Computed values

- SeO₂ [Pmc2₁, no. 26], under uniaxial strain of +1% in the [010] direction: r2SCAN+D3(BJ) total energy per atom referenced to zero strain 0.146 meV per atom, applied uniaxial stress (σ > 0 for tension) 0.329 GPa
- Ag₂Rb₂SeTe [P-6m2, no. 187], (10-10) in-plane biaxial strain of -1%: LDA lowest Γ-point phonon frequency excluding acoustic modes (imaginary reported as negative) 42.44 cm-1
- HgZn₃Ca₄As₄ [P1, no. 1]: r2SCAN atomic volume 23.5 Å³ per atom
- Ni₂Sr₂OSe₂F₂ [I4/mmm, no. 139], pressurized to 12 GPa: r2SCAN lowest Γ-point phonon frequency excluding acoustic modes (imaginary reported as negative) 98.39 cm-1
- Be2TeS [P2/m]: mBEEF electron effective mass 0.49 m_e
- GaInSe₃ [P6₃/mmc, no. 194]: LDA atomic volume 24.0 Å³ per atom
- PbSrBr₃Cl [Pmm2, no. 25]: PBEsol (remark: doubtful) average ε∞ 4.380, mean long-wavelength refractive index 2.093
- SnRb₂Br₆ [I4/m, no. 87]: PET-OMat-S (machine-learned potential) ΔHf -1.36 eV/atom
- Zr₄Pt₃HfN₂ [Fmmm, no. 69]: MS-B86bl atomic volume 16.7 Å³ per atom
- Cu₃SbS₄ [P-43m, no. 215]: PBEsol atomic volume 19.0 Å³ per atom [expt.: Cu3SbS4 (I-42m): volume 19.55 Å³/atom (diffraction)]
- MnFeCaP₂ [I-4m2, no. 119]: r2SCAN atomic volume 14.7 Å³ per atom
- Al₂CO [P-4m2, no. 115]: PBEsol harmonic average of the effective mass of holes over crystal directions 0.693 m_e, isotropic shear modulus μ (Hill approximation) 92.02 GPa, modulus of elasticity (Hill average) 230.6 GPa, relative total energy (R-3m phase taken as zero) 42.64 meV per atom, polycrystalline Poisson's ratio ν (Hill average) 0.253